{"compound": "Ge3 Si4 Sn1", "space_group": "R3m", "method": "vdW-DF3-opt1", "atomic volume [A^3/atom]": 22.8}
{"compound": "SrMg2Cu2", "space_group": "I4/mmm", "method": "MS1", "atomic volume [A^3/atom]": 22.2}
{"compound": "Ag1 Al5 Ni4", "space_group": "P4/mmm", "method": "OFR2", "atomic volume [A^3/atom]": 12.5}
{"compound": "lithium hexafluoroplumbate(IV) (Li2PbF6)", "space_group": "P-31m", "method": "SevenNet-l3i5 (machine-learned potential)", "atomic volume [A^3/atom]": 12.0}
{"compound": "Ag1 In1 La1 Sr1", "space_group": "P4mm", "method": "HSE06", "atomic volume [A^3/atom]": 31.0}
{"compound": "N3 P1 Zn2", "space_group": "Cmc21", "method": "PET-OMat-S (machine-learned potential)", "atomic volume [A^3/atom]": 10.8}
{"compound": "zinc metal (Zn)", "space_group": "R-3m", "method": "r2SCAN+SOC", "atomic volume [A^3/atom]": 14.8, "measured": "Zn (P63/mmc): volume = 15.21 Å³/atom (diffraction)"}
{"compound": "Sn2Bi2S5", "space_group": "Cm", "method": "LDA", "atomic volume [A^3/atom]": 25.4}
{"compound": "Ir1 Mo2 Rh1", "space_group": "P4/mmm", "system": "(001) plane strained biaxially by +1.6%", "method": "HSE06", "atomic volume [A^3/atom]": 14.7}
{"compound": "rock-salt HfN", "space_group": "Fm-3m", "method": "PBEsol", "atomic volume [A^3/atom]": 11.4, "measured": "volume = 11.53 Å³/atom (diffraction)"}
{"compound": "Mn1 Nb10 Re1", "space_group": "I4/mmm", "method": "HSE03", "atomic volume [A^3/atom]": 17.0}
{"compound": "Br5 In1 K4", "space_group": "I4/m", "method": "PBEsol", "atomic volume [A^3/atom]": 35.0}
{"compound": "K1 Li1 O2", "space_group": "P63/mmc", "method": "r²SCAN", "atomic volume [A^3/atom]": 12.7}
{"compound": "In2 Mg6 Sr1", "space_group": "P4/mmm", "method": "vdW-DF3-opt2", "atomic volume [A^3/atom]": 25.6}
{"compound": "B1 Ga2 In1 Sb4", "space_group": "Pm", "system": "(001) plane strained biaxially by +3%", "method": "r2SCAN+D4", "atomic volume [A^3/atom]": 28.4}
{"compound": "Au1 Ni2", "space_group": "I4/mmm", "method": "AM05", "atomic volume [A^3/atom]": 12.6}
{"compound": "CsCl-type iron monosilicide", "system": "(111) plane strained biaxially by +1%", "method": "r²SCAN", "atomic volume [A^3/atom]": 10.2}
{"compound": "Cd3 S1 Te3 Zn1", "space_group": "R3m", "system": "(11-20) plane strained biaxially by +3%", "method": "Stillinger-Weber (force field)", "atomic volume [A^3/atom]": 31.1}
{"compound": "Cd1 S3 Te2 Zn4", "space_group": "Imm2", "method": "AM05", "atomic volume [A^3/atom]": 23.8}
{"compound": "N1 Sb1 Sr1", "space_group": "P21/m", "method": "GAM", "atomic volume [A^3/atom]": 25.4}
{"compound": "NiCN2", "space_group": "P-6m2", "system": "at 4 GPa", "method": "r²SCAN", "atomic volume [A^3/atom]": 9.6, "measured": "NiCN2 (P63/mmc) at ambient pressure: volume = 9.98 Å³/atom (293 K, diffraction)"}
{"compound": "Rb2PdF5", "space_group": "P4/mmm", "system": "at 5 GPa", "method": "HSE06", "atomic volume [A^3/atom]": 16.9}
{"compound": "Ga1 Mg1 Ta1 Zn1", "space_group": "I-4m2", "method": "MACE-MPA-0 (machine-learned potential)", "atomic volume [A^3/atom]": 16.6}
{"compound": "Ca3Nb2O8", "space_group": "C2/m", "method": "PET-OMat-S (machine-learned potential)", "atomic volume [A^3/atom]": 15.3}
{"compound": "Au1 Li3", "space_group": "Pm-3m", "method": "MACE-MPA-0 (machine-learned potential)", "atomic volume [A^3/atom]": 16.1, "measured": "Au1 Li3 (Fm-3m): volume = 15.64 Å³/atom (diffraction)"}
{"compound": "Sc2InN3", "space_group": "Immm", "system": "+2% uniaxial strain along [100]", "method": "MS0", "atomic volume [A^3/atom]": 12.1}
{"compound": "ZnAg3", "space_group": "Pmmm", "method": "r²SCAN", "atomic volume [A^3/atom]": 16.5}
{"compound": "Bi1 O12 Y6", "space_group": "R-3", "system": "(11-20) plane strained biaxially by -3%", "method": "HSE06", "atomic volume [A^3/atom]": 13.4}
{"compound": "Ta2Ti2GeSi", "space_group": "P4mm", "method": "PET-OMAD-S (machine-learned potential)", "atomic volume [A^3/atom]": 15.6}
{"compound": "Mg2 O7 Sr1 Ti2", "space_group": "Imm2", "system": "at p = 4 GPa", "method": "HSE06", "atomic volume [A^3/atom]": 10.8}
{"compound": "Cs1 Li2 Rb1 Te2", "space_group": "P4mm", "method": "r²SCAN", "atomic volume [A^3/atom]": 34.3}
{"compound": "Mg6S3OSe2", "space_group": "P1", "method": "r²SCAN", "atomic volume [A^3/atom]": 21.4}